{"formula": "NaLiSc2Se4", "sg": "#123", "xc": "AM05", "average volume per atom [Å³ per atom]": 21}
{"formula": "In3Ga2P4As", "sg": "R3m", "xc": "MACE-MPA-0 (machine-learned potential)", "average volume per atom [Å³ per atom]": 25}
{"formula": "HfSn3O8", "sg": "I-42m", "xc": "DFT-PBEsol", "average volume per atom [Å³ per atom]": 11}
{"formula": "NaNS2", "sg": "#44", "xc": "MACE-MPA-0 (machine-learned potential)", "remark": "doubtful: it relaxed to a cell whose proportions differ from the given one's by over 8%", "average volume per atom [Å³ per atom]": 23}
{"formula": "Ti3Ta2Nb2N7", "sg": "#160", "xc": "PET-OMAD-S (machine-learned potential)", "average volume per atom [Å³ per atom]": 10}
{"formula": "CsSb2Se6", "sg": "Fd-3m", "xc": "CHGNet 0.3.0 (machine-learned potential)", "average volume per atom [Å³ per atom]": 34}
{"formula": "wurtzite gallium antimonide", "xc": "PET-OMAD-S (machine-learned potential)", "average volume per atom [Å³ per atom]": 28}
{"formula": "Y2ScInN4", "sg": "#139", "xc": "PET-OMAD-S+D3(BJ) (machine-learned potential)", "average volume per atom [Å³ per atom]": 13}
{"formula": "α-quartz silica", "sg": "#152", "xc": "DFT-PBE", "average volume per atom [Å³ per atom]": 13, "measured": "volume = 12.56 Å³/atom (diffraction)"}
{"formula": "Sb4PO4Cl", "sg": "#12", "xc": "DFT-PBE", "average volume per atom [Å³ per atom]": 18}
{"formula": "Ba2YTaO6 (barium yttrium tantalate)", "sg": "#225", "xc": "DFT-PBEsol", "average volume per atom [Å³ per atom]": 15}
{"formula": "ErNbO4 (erbium niobate)", "sg": "#119", "case": "+3% biaxial strain parallel to (001)", "xc": "SevenNet-0 (machine-learned potential)", "average volume per atom [Å³ per atom]": 15}